compound & space group & case & method & remark & net magnetic moment μ [μB/atom] & measured \\
\hline
Fe7Al & I4/mmm & +1.2% biaxial strain in the (001) plane & DFT (LDA) & - & 1.57 & - \\
Mn4CoPtNi4 & P4/m, No. 83 & (001) biaxial strain, ε = +1% & hybrid DFT (HSE06) & not the ground state & 2.05 & - \\
inverse Heusler Fe2CoSi & - & - & optPBE-vdW & - & 1.24 & saturation moment per atom = 1.22 μB (polycrystal, 5 K, SQUID magnetometry at 5 T) \\
Mo2TiS6 & P-31m, No. 162 & in the unit cell of Hf2TiS6 & HSEsol & - & 0.10 & - \\